Calculated properties

Crystal; Symmetry; System; experimental value; Method; Result
ZrTa2SiC4; R3m; -; -; r2SCAN meta-GGA; "D_calc 10.02 g/cm³; mean nearest-neighbour (NN) spacing 2.179 angstrom; unit-cell parameter a 3.141 angstrom; lattice parameter c 30.81 angstrom; average distance from the Ta site to its 6 nearest neighbors 2.228 angstrom"
tetragonal Rb₄HfS₄; I4̄2m; at 2 GPa; -; HSE06 hybrid DFT; "unit-cell parameter a 7.636 angstrom; lattice parameter c 11.39 angstrom; D_calc 3.244 g/cm³; mean nearest-neighbour (NN) spacing 2.714 angstrom; d_min(Rb–first shell) 3.113 angstrom; longest center-to-vertex distance in the Rb coordination polyhedron 3.137 angstrom"
orthorhombic Ca₂SiSe₄; Cmmm; -; -; evGW@r²SCAN; "theoretical lowest direct bandgap 1.526 eV; median of the optical transition energies 6.935 eV"
chalcopyrite AgInS₂; I4̄2d; +2.25% (001) biaxial strain, out-of-plane dimension fixed; unstrained AgInS2 (chalcopyrite, I-42d): band gap = 1.9 eV (direct, at unspecified low temperature, electroreflectance); DFT-LDA; theoretical energy gap 0.19 eV
monoclinic Sn₃SSe₅; Cm; -; -; rev-vdW-DF2; formation energy -0.37 eV/atom
triclinic CuV₂O₆; P1̄; uniaxially strained by -1% along [001]; -; GGA-PBEsol; volume 12.6 Å^3/atom
A15 Ta₃Au; Pm3̄n; uniaxially strained by -1.2% along [110]; unstrained Ta3Au (Pm-3n): volume = 17.78 Å³/atom (diffraction); CHGNet 0.3.0 (machine-learned potential); volume 18.0 Å^3/atom
MgCu2O3; Pmmn; +1% uniaxial strain along [100]; -; r2SCAN meta-GGA; "longest center-to-vertex distance in the Cu coordination polyhedron 2.040 angstrom; ⟨ε⊥⟩ -0.333 %"
rhombohedral Pt₂SSeTe₂; R3m; -; -; BEEF-vdW; near-Fermi-level density of states (DOS, window half-width ≈ 0.2 eV) 0.466 states/eV per atom
In4N3P; Cm; +1.6% biaxial strain in the (001) plane; -; GGA-PBEsol; "strain energy 4.307 meV per atom; ⟨σ∥⟩ (tension positive) 2.648 GPa"
tetragonal SrAu₄In₂; I4/mmm; -; -; N12; volume 21.3 Å^3/atom
rhombohedral Mn₄GaSn₃; R3; -; -; SevenNet-l3i5 (machine-learned potential); "single-crystal elastic constant C11 29.11 GPa; single-crystal elastic constant C12 64.55 GPa; single-crystal elastic constant C13 18.59 GPa; single-crystal elastic constant C33 80.74 GPa; single-crystal elastic constant C44 11.30 GPa"
orthorhombic Y₃Pd₃CdPb₂; Amm2; -; -; GGA-PBEsol; near-Fermi-level density of states (DOS, window half-width ≈ 0.2 eV) 0.599 states/eV per atom
hexagonal FeCoSi; P6₃/mmc; -; -; r2SCAN meta-GGA; "near-Fermi-level density of states (DOS, window half-width ≈ 0.2 eV) 0.655 states/eV per atom; spin polarization ratio near the Fermi energy -44.30 %; largest local spin magnetic moment μ_spin 2.657 μ_B"
orthorhombic CaPd₃Ge; Imma; lattice fixed to that of BaPd₃Ge; -; r2SCAN meta-GGA; "near-Fermi-level density of states (DOS, window half-width ≈ 0.2 eV) 0.404 states/eV per atom; Voigt–Reuss–Hill shear modulus 21.43 GPa; Hill-averaged Young's modulus 55.13 GPa; νH 0.286; longitudinal sound velocity vl (polycrystalline) 3.298 km s⁻¹; shear sound speed (polycrystalline) 1.804 km s⁻¹"
tetragonal K₂UO₄; I4/mmm; -; volume = 17.62 Å³/atom (diffraction); HSE06 hybrid DFT; volume 17.8 Å^3/atom